Computed values

Q: What does Stillinger-Weber (force field) give for a 2D slab of SeTeW (under an in-plane biaxial strain of +1%)?
A: The E_strain is 2.608 meV per atom and the average in-plane stress σ2D (+ tensile, − compressive) is 1.215 N/m.

Task: estimate the GGA-PBEsol result for GaN2O8Sc [P-4, #81] (remark: without LO-TO splitting).
Answer: highest phonon wavenumber at q = 0 (without LO–TO splitting) 1017 cm^-1

Q: What does PET-OMat-S (machine-learned potential) give for C3Ge2Si5 [Cm, #8] (+1.2% axial strain in the [001] direction)?
A: The E_strain is 1.285 meV per atom and the σ (uniaxial, tension positive) is 2.419 GPa.

Q: What does GFN1-xTB (tight binding) give for ordered Si0.5Ge0.5 [P-6m2, #187] (-1% equibiaxial strain in (10-10))?
A: The lowest zone-center optical phonon frequency (negative if imaginary) is 59.63 cm^-1.

Q: What does PET-MAD-S 1.6 (machine-learned potential) give for cadmium indium selenide [Ama2, #40]?
A: The atomic volume is 29.4 Å^3/atom.

Q: What does PET-OMAD-S (machine-learned potential) give for AuHg3 [Pm-3m, #221]?
A: The ΔEf is 0.07 eV/atom.

Task: estimate the GGA-PBEsol result for Ge2Si [P3m1] (-1.5% uniaxial strain along [11-20]).
Answer: atomic volume 21.7 Å^3/atom

Task: estimate the HSE result for NbO10PTa2 [Pmm2, #25].
Answer: computed smallest direct gap 2.322 eV

Task: estimate the GGA-PBE result for GaSn [P63/mmc, #194].
Answer: ΔEf 0.06 eV/atom

Task: estimate the GGA-PBEsol result for scandium orthoaluminate [R3, #146].
Answer: cell parameter a 5.053 Å, c lattice constant 27.13 Å, density ρ 3.984 g/cm³, average nearest-neighbour interatomic distance 1.933 Å, distance from scandium to the closest atom in its first coordination shell 1.992 Å and d_max from Sc to its first coordination shell 2.206 Å
Measurements on ScAlO3 (perovskite, Pnma) find a density of 4.28 g/cm³.

Task: estimate the GGA-PBEsol result for AlBa4ScSe10Y2 [Cm, #8].
Answer: hole conductivity effective mass (directional harmonic mean) 0.437 m0

Q: What does GGA-PBEsol give for InAlGa2S6 [Cm] (-1.5% uniaxial strain along [010]) (remark: doubtful)?
A: The hole conductivity effective mass (directional harmonic mean) is 1.600 m0.

Task: estimate the GGA-PBE result for cubic zirconium(III) nitride (remark: without LO-TO splitting).
Answer: highest phonon wavenumber at q = 0 (without LO–TO splitting) 475 cm^-1

Task: estimate the MACE-MPA-0 (machine-learned potential) result for Au2Ca2Pb [P4/mbm, #127] (+2% axial strain in the [110] direction).
Answer: E_strain 1.535 meV per atom and σ (uniaxial, tension positive) 0.953 GPa

Q: What does SevenNet-0+D3(BJ) (machine-learned potential) give for BiGa2O6Sc [R3, #146]?
A: The atomic volume is 11.5 Å^3/atom.

Task: estimate the BLYP result for a sheet of TiSSe (+1.2% biaxial strain in its plane) (remark: doubtful).
Answer: ionization potential 5.15 eV

Q: What does HSE06@PBE give for Mg2OS [P4/mmm, #123] (+0.5% equibiaxial strain in (001))?
A: The computed smallest direct gap is 4.588 eV.

Task: estimate the PET-OMat-S+D3(BJ) (machine-learned potential) result for HgZnTe2 [P-4m2] (-1.5% uniaxial strain along [110]).
Answer: E_strain 0.523 meV per atom and σ (uniaxial, tension positive) -0.370 GPa

Q: What does SevenNet-l3i5 (machine-learned potential) give for Na2TaNbO6 [C2]?
A: The atomic volume is 14.1 Å^3/atom.

Task: estimate the rev-vdW-DF2 result for plumbous oxide [Fm-3m, #225].
Answer: atomic volume 17.8 Å^3/atom
Measurements on PbO (P4/nmm) find a volume of 19.83 Å³/atom (295 K, diffraction).

Task: estimate the GGA-PBEsol result for MnPb [P213, #198].
Answer: density ρ 11.14 g/cm³, average nearest-neighbour interatomic distance 2.813 Å, cell parameter a 5.387 Å and mean Pb-site bond distance (CN = 13) 3.096 Å

Task: estimate the MACE-MPA-0 (machine-learned potential) result for AsBInP [Pm, #6].
Answer: ΔEf 0.09 eV/atom

Q: What does LDA give for InAlO3 [R3m]?
A: The computed smallest direct gap is 2.427 eV.

Q: What does PBE0@PBE give for a 2D slab of bismuth sulphide (under an in-plane biaxial strain of -2%)?
A: The computed smallest direct gap is 2.696 eV.

Q: What does r²SCAN give for ordered Cd0.5Zn0.5Se [P3m1, #156] (constrained to the CdZnS2 lattice)?
A: The average nearest-neighbour interatomic distance is 2.415 Å and the mean Se-site bond distance (CN = 4) is 2.448 Å.

Q: What does GGA-PBEsol give for titanium(II) selenide [P63/mmc, #194]?
A: The cell parameter a is 3.361 Å, the c lattice constant is 6.760 Å, the density ρ is 6.370 g/cm³ and the average nearest-neighbour interatomic distance is 2.573 Å.
As measured, TiSe (P63/mmc) has a = 3.56, c = 6.22 Å (NiAs type (B8)).

Task: estimate the MACE-MPA-0 (machine-learned potential) result for RbSn2As3O12 [R-3].
Answer: C44 45.43 GPa, Poisson's ratio from the Hill-averaged bulk and shear moduli 0.199, polycrystalline longitudinal elastic wave velocity vl 4.646 km/s, transverse elastic wave velocity in the polycrystal 2.848 km/s and elastic Debye temperature θD 375.7 K

Q: What does PBE+U+D3 give for MgAu2SiO4 [P-3m1]?
A: The computed band gap Eg is 0.00 eV.

Q: What does LDA give for ordered AlAs0.5Sb0.5 [R3m, #160]?
A: The me* is 0.10 m0.

Task: estimate the PET-OMat-S (machine-learned potential) result for CGeSiSn [P3m1, #156].
Answer: atomic volume 19.0 Å^3/atom

Q: What does GGA-PBEsol give for a 2D slab of gallium monotelluride?
A: The lowest zone-center optical phonon frequency (negative if imaginary) is 43.10 cm^-1.

Task: estimate the r²SCAN result for 2H-carborundum [P63mc, #186] (wurtzite starting geometry).
Answer: bulk modulus B0 228 GPa
In the lab, SiC (zinc-blende (B3, 3C), F-43m) shows a bulk modulus of 221 GPa (powder, 300 K, in situ synchrotron XRD).